Computed values

## Hf₃Ti₄N₇ [#166], under 4 GPa pressure
PET-OMAD-S (machine-learned potential) results
mean atomic volume: 10.0 Å^3/atom

## HfSn3S7Se [P3m1], at 3 GPa
PBE+D3(BJ) results
mean atomic volume: 21.1 Å^3/atom

## δ-niobium mononitride
PBE results
mean atomic volume: 10.8 Å^3/atom
experiment: volume 10.47 Å³/atom (diffraction)

## Ti₂SiGe [#47]
LAK results
mean atomic volume: 15.6 Å^3/atom

## SrNi2Ag3 [P6/mmm], +1% biaxial strain in the (0001) plane
PBEsol results
mean atomic volume: 18.2 Å^3/atom

## BaNi2GeSn [I4mm]
PET-OMat-S (machine-learned potential) results
mean atomic volume: 22.2 Å^3/atom

## SrCaAsI [#25], biaxial ε∥ = +1%, (001) plane
PBEsol results
mean atomic volume: 43.4 Å^3/atom

## Fe3PtNi8 [Pmmm]
EAM (force field) results
mean atomic volume: 11.2 Å^3/atom

## fluorite calcium difluoride
PBE+D3 results
mean atomic volume: 13.8 Å^3/atom
experiment: volume 13.59 Å³/atom (diffraction)

## Sb₂BP₂As [#8]
LDA results
mean atomic volume: 21.7 Å^3/atom

## Hg₂CdSeTe₂ [#44]
PBEsol results
mean atomic volume: 32.4 Å^3/atom

## Hf₃ZrO₈ [#115], uniaxially strained by +1% along [100]
PBE results
mean atomic volume: 11.3 Å^3/atom

## Hf₂TiN₂O [#139]
PBEsol results
mean atomic volume: 10.8 Å^3/atom

## SnSSe [#156]
PBE+D3(BJ) results
mean atomic volume: 23.9 Å^3/atom

## NbSbBr [#187], biaxial ε∥ = +0.5%, (0001) plane
rev-vdW-DF2 results
mean atomic volume: 23.7 Å^3/atom

## Rh₅B₄ [#194], uniaxially strained by -1% along [11-20]
PET-OMAD-S (machine-learned potential) results
mean atomic volume: 10.5 Å^3/atom
experiment: unstrained Rh5B4 (P63/mmc): volume 10.72 Å³/atom (diffraction)

## Tm₂Ni₃Al₉ [#63]
PBE results
mean atomic volume: 15.7 Å^3/atom

## ZrTiSi₂ [#31], biaxial ε∥ = -1.2%, (001) plane
PBE results
mean atomic volume: 16.1 Å^3/atom

## GeSi₃ [#115]
r2SCAN results
mean atomic volume: 20.7 Å^3/atom

## GaAl₅P₆ [#8], uniaxially strained by -2.4% along [010]
GFN1-xTB (tight binding) results
mean atomic volume: 21.3 Å^3/atom

## TiMo₃Se₄Te₄ [#156]
PBE+D3(BJ) results
mean atomic volume: 22.0 Å^3/atom

## SnZn2O3 [Immm]
PET-OMat-S (machine-learned potential) results
mean atomic volume: 12.5 Å^3/atom

## beta-GaAlO3 [C2/m], +3% uniaxial strain along [010]
PBE results
mean atomic volume: 10.6 Å^3/atom

## Al₂PAs [#160]
GFN1-xTB (tight binding) results
mean atomic volume: 21.4 Å^3/atom